DFT results

Q: What does r2SCAN give for monoclinic Zn2CdHg3Te6 (Cm) (remark: doubtful)?
A: The calculated electronic band gap is 0.42 eV.

Task: estimate the PBEsol result for β-MoB2 (R-3m).
Answer: average DOS within approximately ±0.4 eV of the Fermi level 0.292 states/eV per atom

Q: What does PBE give for Hg_In in trigonal Sc2InN3 (P-3m1) (+3% equibiaxial strain in (0001) ∥ cubic {111}, replacing 1 in every 4) (remark: doubtful)?
A: The total magnetic moment per cell is 0.000 Bohr magnetons and the maximum site-projected spin moment is 0.000 Bohr magnetons.

Q: What does HSE06@PBE give for α-cristobalite SiO2 (P41212)?
A: The calculated largest energy gap near the Fermi level is 7.572 eV and the calculated energy gap between occupied and unoccupied states is 7.572 eV.
Experimentally, SiO2 (amorphous, fused silica) has a band gap of 9.0 eV (298 K).

Q: What does r2SCAN give for monoclinic Pb2CdHg3Se2Te4 (Cm)?
A: The hole eff. mass (directional harmonic avg.) is 0.565 m0 and the ΔE_mix vs. Cm PbCd2SeTe2 and Cm PbHg2SeTe2 is 3.352 meV per atom.

Q: What does PBE0@PBE give for the (100) surface of GeSiO4 (Pmn21) (5.5 Å film)?
A: The ionization potential is 9.80 eV.

Task: estimate the SCAN result for a 2D sheet of rhombohedral GeBi2Te4 (R-3m) (2L).
Answer: EA 4.22 eV

Q: What does PET-MAD-S 1.6 (machine-learned potential) give for orthorhombic tungsten ditelluride (WTe2) (Pmn21) (remark: doubtful: it includes the strain energy of another functional's geometry)?
A: The E_form is -0.09 eV/atom.
In experiments on it, the formation enthalpy is -38 kJ/mol, or -0.131 eV/atom (single crystal, 298.15 K, fluorine combustion calorimetry).

Q: What does PBEsol give for a 2D sheet of AlGaSeS (remark: doubtful)?
A: The ionization potential is 5.52 eV.

Task: estimate the PBE result for NaGaSi2O6 clinopyroxene.
Answer: lattice constant a 9.727 Å, cell parameter along the b axis 8.831 Å, lattice constant c 5.347 Å and lattice parameter β (conventional cell) 108.0 °
Experiment gives it a = 9.555, b = 8.701, c = 5.269 Å (single crystal, 295 K, single-crystal X-ray diffraction, on the paper's own axes).

Q: What does PBE give for orthorhombic MoGeO4(010) (Cmmm) (6.7 Å thick) (remark: not the ground state)?
A: The mean nearest-neighbor separation is 1.890 Å, the extent of the slab's atomic coordinates along the surface normal is 6.343 Å and the minimum interatomic distance is 1.830 Å.

Task: estimate the PBEsol result for Vac_Br (q = 0) in tetragonal Li6O2ClBr (P4/mmm) (40-atom simulation cell, with respect to the elemental phases).
Answer: defect formation enthalpy ΔH_f 4.01 eV

Q: What does MACE-MPA-0+D3(BJ) (machine-learned potential) give for a 2D sheet of CdI2-type hafnium disulfide (4L)?
A: The cleaving energy is 0.37 J m-2.

Task: estimate the PBEsol result for Au_Pd in orthorhombic Sr2PdO3 (Immm) (substituted fraction x = 1/5) (remark: doubtful: the moment doesn't fit the electron count, so bands are partly filled on this k-mesh).
Answer: total magnetic moment per cell 0.555 Bohr magnetons and maximum site-projected spin moment 0.111 Bohr magnetons

Q: What does LDA give for the (100) surface of InAl2AsSb2 (I-4m2) (4.3 Å film)?
A: The calculated smallest direct gap is 0.921 eV.

Task: estimate the PBE result for a (110)-oriented film of copper (Cu) (t ≈ 10 Å, outermost Cu atoms replaced with Rh).
Answer: average DOS within approximately ±0.2 eV of the Fermi level 0.870 states/eV per atom

Task: estimate the PBEsol result for Vac_Al (q = 0) (site 3 of 3) in monoclinic GaAlN2 (Cm) (24 atoms per supercell).
Answer: mean outward relaxation of the nearest neighbours around the defect 0.211 Å and largest host-atom relaxation distance 0.269 Å

Q: What does PBEsol give for ZrS2 (Pca21)?
A: The average volume per atom is 19.4 Å³/atom.

Q: What does PBE give for Ni2CuAl (Pmm2)?
A: The average DOS within approximately ±0.2 eV of the Fermi level is 0.541 states/eV per atom and the ⟨v_F⟩ is 3.989 10⁵ m/s.

Task: estimate the MACE-MPA-0 (machine-learned potential) result for tetragonal Hf3C2N (I4/mmm).
Answer: c44 194.2 GPa

Task: estimate the BLYP result for the (010) surface of Ga3As2Sb (Cc) (10.7 Å film) (remark: doubtful: it includes the strain energy of another functional's geometry).
Answer: surface energy per unit area 0.30 J m-2

Q: What does SCAN give for rocksalt titanium nitride(001) (Fm-3m) (10.6 Å thick) (remark: doubtful: it includes the strain energy of another functional's geometry)?
A: The surface energy per unit area is 1.51 J m-2.

Task: estimate the PBE+D3(BJ) result for a sheet of TiSSe (P3m1) (2 layers).
Answer: cleaving energy 0.56 J m-2

Q: What does PBE give for the (11-20) surface of CoFe (P-6m2) (6.1 Å film) (remark: doubtful)?
A: The surface energy per unit area is 3.36 J m-2.

Task: estimate the MACE-MPA-0 (machine-learned potential) result for the (001) surface of Co2GeS2Se (P21) (5.5 Å film).
Answer: surface energy per unit area 0.64 J m-2

Q: What does r2SCAN give for orthorhombic TiGeSi(110) (Fdd2) (6.4 Å thick)?
A: The workfunction is 4.29 eV.

Task: estimate the PW91 result for orthorhombic Zn3SO2(110) (Cmc21) (10.4 Å thick).
Answer: calculated smallest direct gap 1.700 eV

Q: What does r2SCAN give for trigonal NbTiN2(10-10) (P-3m1) (5.0 Å thick)?
A: The workfunction is 4.05 eV.

Q: What does SCAN give for Mo_S (q = 0) (next to 2 Mo and 1 Re) in orthorhombic Mo2VReS8 (Pmm2) (24 atoms per supercell)?
A: The average DOS within approximately ±0.4 eV of the Fermi level is 0.272 states/eV per atom.

Q: What does PBEsol give for InGaN2 (C2/m)?
A: The calculated electronic band gap is 0.26 eV.
Measurements on In0.5Ga0.5N (alloy, wurtzite, P63mc) find a band gap of 1.75 eV (film, 295 K, optical absorption).

Q: What does HSE06@PBE give for a (001)-oriented film of aluminum nitride (AlN) (~8 Å thick)?
A: The calculated electronic band gap is 4.43 eV.

Task: estimate the HSE06 result for a (10-10)-oriented film of Li3LaBi2 (t ≈ 12 Å, outermost Li atoms replaced with Ag) (remark: doubtful: the step to a band edge, which was taken from another method's bands, may not hold here).
Answer: calculated smallest direct gap 0.483 eV